A Pb substitutional on In in yttrium indate (P6_3cm) (1/6 substitution) was studied in DFT (LDA), where its computed largest energy gap near the Fermi level equals 1.133 eV and its computed ε(lowest unoccupied) − ε(highest occupied) equals 0.000 eV. Experiment gives undoped YInO3 (P63cm) a band gap of 3.8 eV (powder, diffuse reflectance edge). Within hybrid DFT (HSE06), a Rb substitutional on Cs (19-fold site) in hexagonal elpasolite Cs2F6GaNa (1/8 substitution) is found to have a computed largest energy gap near the Fermi level of 8.409 eV and a computed ε(lowest unoccupied) − ε(highest occupied) of 8.409 eV. Within N12, a two-dimensional structure of HfS8Zr3 is found to have a computed largest energy gap near the Fermi level of 1.158 eV and a computed ε(lowest unoccupied) − ε(highest occupied) of 1.158 eV. Tl4ZrS4 (C2/m) was studied in hybrid DFT (HSE06), where its computed largest energy gap near the Fermi level equals 1.792 eV and its computed ε(lowest unoccupied) − ε(highest occupied) equals 1.792 eV. A neutral Cl vacancy (site 2 of 2) in AsCl5Fr2 (I4mm) (32-atom host supercell) was studied in r2SCAN+rVV10, where its computed largest energy gap near the Fermi level equals 1.494 eV and its computed ε(lowest unoccupied) − ε(highest occupied) equals 1.416 eV. A neutral S vacancy (site 1 of 3) in Ba2S8Sn3 (C2/m) (26-atom host supercell) was studied in hybrid DFT (HSE06), where its computed largest energy gap near the Fermi level equals 1.445 eV and its computed ε(lowest unoccupied) − ε(highest occupied) equals 1.445 eV. A H substitutional on O in AgCNO (P2_1/m) (1/8 substitution) was studied in optB88-vdW, where its computed largest energy gap near the Fermi level equals 2.557 eV and its computed ε(lowest unoccupied) − ε(highest occupied) equals 0.370 eV. A P substitutional on Se (6-fold site) in Al2Ca2Se5 (P-3m1) (1/20 substitution) was studied in HSE06+D3(BJ) (remark: doubtful: the k-mesh, or the interpolation on it, may be too coarse), where its computed largest energy gap near the Fermi level equals 1.223 eV, its total magnetic moment per cell equals 0.000 μB and its maximum site-projected spin moment equals 0.000 μB. A Ge substitutional on Cu in wurtz-stannite Cu2HgS4Si (1/8 substitution) was studied in hybrid DFT (HSE06), where its computed largest energy gap near the Fermi level equals 1.342 eV and its computed ε(lowest unoccupied) − ε(highest occupied) equals 0.000 eV. Pb4S3Se (Fmm2) was studied in hybrid DFT (HSE06), where its computed largest energy gap near the Fermi level equals 0.781 eV and its computed ε(lowest unoccupied) − ε(highest occupied) equals 0.781 eV. Within HSE12s, barium bismuth oxide (R3) is found to have a computed largest energy gap near the Fermi level of 2.687 eV and a computed ε(lowest unoccupied) − ε(highest occupied) of 2.687 eV. Within hybrid DFT (HSE06), a neutral Ba vacancy (3-fold site) in AsBa2HgSb (P-1) (30-atom host supercell) is found to have a computed largest energy gap near the Fermi level of 0.663 eV and a computed ε(lowest unoccupied) − ε(highest occupied) of 0.000 eV.